Computed values

Compound	Symmetry	Case	Method	Lowest optical phonon at the zone centre (negative if imaginary) [cm⁻¹]	Mean lattice thermal conductivity at 300 K [W/(m K)]	Lattice thermal conductivity across the c axis at 300 K [W/(m K)]	Lattice thermal conductivity along the c axis at 300 K [W/(m K)]	Mean lattice thermal conductivity at 300 K with a single isotope of each element [W/(m K)]	measured
Cu2ZnSnS4	I-42m	+3% uniaxial strain along [100]	DFT-r2SCAN	73.00	9.217	9.704	8.243	9.324	unstrained Cu2ZnSnS4 (I-42m): thermal conductivity 3 W/(m K) (300 K, measured total conductivity of a poor electrical conductor)